Simulation summary

DFT (r2SCAN) predicts that Sn3Si3C8 [R3m] (at 6 GPa) has a volume per atom of 12 Å³/atom.
As measured, unstrained As2Te3 (C2/m) has a volume of 28.47 Å³/atom (diffraction). MACE-MPA-0+D3(BJ) (machine-learned potential) gives beta-arsenic tritelluride [No. 166] (+1.6% uniaxial strain along [0001]) a volume per atom of 27 Å³/atom.
DFT (PBEsol) gives rhombohedral Al7Sb5As2 [No. 160] a volume per atom of 27 Å³/atom.
DFT (r2SCAN) gives tetragonal LiNi5P [No. 123] a volume per atom of 11 Å³/atom.
As measured, unstrained InTe (Fm-3m) has a volume of 29.22 Å³/atom (diffraction). PET-MAD-S 1.6 (machine-learned potential) predicts that cubic indium monotelluride [No. 225] (-2% uniaxial strain along [110]) has a volume per atom of 30 Å³/atom.
hybrid DFT (HSE06) gives monoclinic GaSc3La2N6 [No. 6] a volume per atom of 13 Å³/atom.
MACE-MPA-0 (machine-learned potential) predicts that Ag3In4Sn [P4mm] has a volume per atom of 23 Å³/atom.
DFT (PBEsol) predicts that orthorhombic Ga2SrBaCl10 [No. 44] has a volume per atom of 25 Å³/atom.
DFT-LDA predicts that trigonal AlNaTe2 [No. 164] has a volume per atom of 26 Å³/atom.
PET-OMat-S (machine-learned potential) predicts that monoclinic CdAg2SiS2Se2 [No. 5] (+1.6% uniaxial strain along [010]) has a volume per atom of 25 Å³/atom.
BLYP predicts that IrRh4 [I4/m] has a volume per atom of 15 Å³/atom.
DFT (PBEsol) gives orthorhombic NbW3 [No. 63] a volume per atom of 16 Å³/atom.
DFT (PBEsol) gives NiPbH6 [R-3m] (+1.2% biaxial strain in the (10-10) plane) a volume per atom of 9 Å³/atom.
DFT (r2SCAN) gives tetragonal Ni2CuTi5 [No. 139] a volume per atom of 14 Å³/atom.
DFT (r2SCAN) gives SrCu2GeSb2 [P-3m1] (-1% biaxial strain in the (0001) plane) a volume per atom of 23 Å³/atom.
DFT (PBEsol) gives monoclinic Al4CoNb2 [No. 8] (spins ferromagnetic) a volume per atom of 15 Å³/atom.